First-principles data

Al1 Fe6 Mn1 in Cmmm, No. 65
functional: r²SCAN
net magnetic moment: 1.26 μB/atom

Ag1 S16 Sc31 Se32 in C2/m, No. 12
functional: r2SCANh
calculated band gap: 0.96 eV

Lu1 S8 V6 in P3̄m1, No. 164, point defect Heᵢ
functional: r²SCAN
binding energy of one added He atom: -0.67 eV
volume that one added He atom takes up: 4.2 Å³
change of the cell's net moment with one He atom added: 0.00 μB

Ca1 Co2 Ru2 Si4 Sr1 Y2 in P222₁, No. 17
functional: r²SCAN
bulk modulus: 43 GPa

Zr3N4 in Pnma
functional: DD-r2SCANH with spin-orbit coupling
calculated band gap: 2.03 eV
experimental value: band gap = 1.8 eV (optical absorption)

BaPdS in P63/mmc
functional: r²SCAN
formation energy: -1.43 eV/atom

Ga1 Na1 Te2 in I4̄2d, No. 122
functional: r²SCAN
shear modulus: 7 GPa
Young's modulus: 20 GPa

HgTiO3 in R3c
functional: a learned potential, on a structure that the potential relaxed and DFT didn't
volume by a learned potential, on a structure that it relaxed and DFT didn't: 11.29 Å³ per atom
formation energy by a learned potential, on a structure that it relaxed and DFT didn't: -2.109 eV per atom
energy above rivals by a learned potential, on a structure that it relaxed and DFT didn't: 32 meV per atom

Ca2 Ni1 Si3 in Pmmn, No. 59
functional: r²SCAN
shear modulus: 49 GPa
Young's modulus: 122 GPa

Nb1 Tc3 Ti2 in Cmmm, No. 65
functional: r²SCAN
volume: 15.2 Å³/atom

NaTlCu12Al16Th2O48 in Cmmm, (001) surface
functional: r²SCAN
remark: may be polar
surface energy: 1.69 J/m2

Br4 Cd3 I4 Sn2 Te1 in P3̄m1, No. 164
functional: DD-r2SCANH with spin-orbit coupling
excess of the least direct gap over the band gap by DD-r2SCANH: 0.00 eV

B6 Ba3 Ca5 N12 Na2 in P1̄, No. 2
functional: HSE06
calculated least direct gap: 3.63 eV
calculated band gap with spin-orbit coupling: 3.47 eV

LaC₆N₉ (lanthanum dicyanamide) in Cmcm, No. 63
functional: an estimate of Ce³⁺'s light (r2SCAN+U ΔSCF and a learned potential's force constants, scaled to measurement)
estimated energy of Ce³⁺'s 5d-4f emission: 3.19 eV

Cr1 In1 Nb1 O7 in R3̄, No. 148
functional: r2SCAN+rVV10
net magnetic moment: 0.00 μB/atom

Cs₂O₂ (cesium peroxide) in Immm, No. 71
functional: r2SCAN+rVV10
bulk modulus: 29 GPa

PdCrO₂ delafossite
functional: r²SCAN
largest atomic moment: 2.34 μB
magnetisation: 0.00 T
size of the spin polarisation at Fermi level: 0.00 %
lead of parallel spins over the best other order: -38 meV per magnetic atom
experimental value: ordered moment = 2.2 μB (delafossite, single crystal, for Cr, 2 K, single-crystal neutron diffraction)

B1 Re2 in Fddd, No. 70
functional: LDA
calculated band gap: 0.00 eV
experimental value: B1 Re2 (hexagonal): band gap = 0 eV (a metal, no gap)

InSe (indium monoselenide) in R3̄m, No. 166
functional: r2SCAN+rVV10
net magnetic moment: 0.00 μB/atom

(001)-oriented Be1 N1 Na1 surface in I4₁/acd, No. 142
functional: r²SCAN
ionization energy: 1.53 eV

Ta6Nb3Hg3N4 in P-31m
functional: PBEsol
bulk modulus: 207 GPa

As3 Sn1 in R3̄m, No. 166
functional: r²SCAN
bulk modulus: 43 GPa

Sc16Ge11Te in P-4
functional: r²SCAN
remark: the magnetic order is undecided
largest atomic moment: 0.13 μB
magnetisation: 0.04 T
size of the spin polarisation at Fermi level: 65 %
lead of parallel spins over the best other order: 3 meV per magnetic atom

LuZr3N4 in Pm-3m, (310) surface
functional: LDA
surface energy: 2.29 J/m2

Au1 Cu1 Te3 in P3m1, No. 156
functional: r2SCAN+rVV10
volume: 25.9 Å³/atom

Co1 Hf2 Pb1 in P4/nmm, No. 129
functional: r²SCAN
remark: the magnetic order is undecided
net magnetic moment: 0.00 μB/atom

CsVO2(SO4) in Pbcm
functional: an optimally tuned hybrid with spin-orbit coupling
calculated band gap: 5.09 eV

CsHf3Te3 in P63/m
functional: r2SCAN+rVV10
volume: 33.2 Å³/atom

NaLaTi2O6 in Pmn21
functional: r²SCAN
binding energy of a hydrogen-like donor: 0.3 meV
orbital radius of a hydrogen-like donor: 89.0 Å
static permittivity that screens a point charge: 289.9

Co1 Ni9 in P2₁, No. 4
functional: r²SCAN
formation energy: 0.03 eV/atom

S2 Sr3 Te1 in C2/m, No. 12
functional: the study of doping limits (r2SCAN+rVV10, against HSE06's band edges)
p-type doping limit above the valence-band top: -0.45 eV
n-type doping limit below the conduction-band bottom: -1.32 eV
higher doping limit: -0.45 eV

cubic CaSiO3 perovskite in Pm-3m
functional: PBEsol
shear modulus: 163 GPa
Young's modulus: 396 GPa